Computed values

YSc3Al4N8 (Cm) by DFT (r2SCAN) => a-axis length 9.757 Å, b 4.475 Å, unit-cell edge length c 8.481 Å
BeCu2GeSe4 (Amm2) by DFT (r2SCAN) => a-axis length 3.833 Å, b 7.623 Å, unit-cell edge length c 11.16 Å, mass density 5.343 g/cm^3, mean nearest-neighbour distance 2.332 Å, mean Ge–neighbor distance (4 nearest neighbors) 2.438 Å
NiAs-type AuSn, Y(Sn) center, with 6.25% yttrium by DFT (r2SCAN) => a-axis length 4.367 Å, unit-cell edge length c 5.598 Å, mean distance between the dopant and its 6 nearest neighbours 2.953 Å, volumetric strain based on volume per atom 0.525 %
ordered Mg0.5Cd0.25Zn0.25Te (Pmm2) by hybrid DFT (HSE06) => a-axis length 4.524 Å, b 9.075 Å, unit-cell edge length c 6.411 Å
ZrAuGa intermetallic (F-43m) by DFT (r2SCAN) => a-axis length 6.264 Å, mass density 9.671 g/cm^3, mean nearest-neighbour distance 2.713 Å, separation of the closest pair of atoms 2.713 Å
zirconium titanium niobium nitride (Zr2TiNbN4) (P-6m2) by DFT (r2SCAN) => a-axis length 3.066 Å, unit-cell edge length c 10.85 Å, mass density 7.129 g/cm^3, mean nearest-neighbour distance 2.205 Å, separation of the closest pair of atoms 2.172 Å
HfCrAs (P31m), Fe substituting for Cr, 1 in 9 by DFT-PBEsol => a-axis length 6.709 Å, unit-cell edge length c 3.464 Å, mean distance between the dopant and its 12 nearest neighbours 2.771 Å, volumetric strain based on volume per atom -0.218 %
In4N3As (P3m1) by DFT (r2SCAN) => a-axis length 3.687 Å, unit-cell edge length c 12.41 Å
phi-AgIn2 (I4/mcm), Cd substituting for Ag, 12.5% Cd by DFT (r2SCAN) (remark: doubtful: the k-mesh, or the interpolation on it, may be too coarse) => a-axis length 6.974 Å, unit-cell edge length c 5.605 Å
wolframite-type magnesium tungstate, Na(Mg) center, site fraction 1/4 by DFT (r2SCAN) => a-axis length 4.733 Å, b 5.777 Å, unit-cell edge length c 4.983 Å, mean distance between the dopant and its 6 nearest neighbours 2.245 Å, volumetric strain based on volume per atom 3.862 %
Pb4SnSe2Te3 (Imm2) by hybrid DFT (HSE06) => a-axis length 4.477 Å, b 6.383 Å, unit-cell edge length c 22.46 Å, mass density 7.700 g/cm^3, mean nearest-neighbour distance 3.113 Å, separation of the closest pair of atoms 3.011 Å
AuPb3 intermetallic (I-42m) by DFT (r2SCAN) => a-axis length 12.12 Å, unit-cell edge length c 5.994 Å [measured: a = 11.959, c = 5.877 Å (diffraction)]
Y2Ge2Bi (P4/mbm), Cd(Bi) center, site fraction 1/6 by DFT (r2SCAN) => a-axis length 7.640 Å, unit-cell edge length c 4.113 Å, mean distance between the dopant and its 4 nearest neighbours 2.911 Å, volumetric strain based on volume per atom -1.004 %
RhInBi intermetallic (F-43m) by DFT (r2SCAN) => a-axis length 6.491 Å, mass density 10.36 g/cm^3, mean nearest-neighbour distance 2.811 Å, separation of the closest pair of atoms 2.811 Å
hexagonal BaFeO3, Re(Fe) center (site 1 of 2), site fraction 1/6 by DFT (r2SCAN) => a-axis length 5.673 Å, unit-cell edge length c 13.90 Å, mean distance between the dopant and its 6 nearest neighbours 1.910 Å, volumetric strain based on volume per atom 3.440 %
ordered Zr0.5Ti0.5Se2 (P2/m) by r2SCAN+rVV10 => a-axis length 6.113 Å, b 3.674 Å, unit-cell edge length c 6.369 Å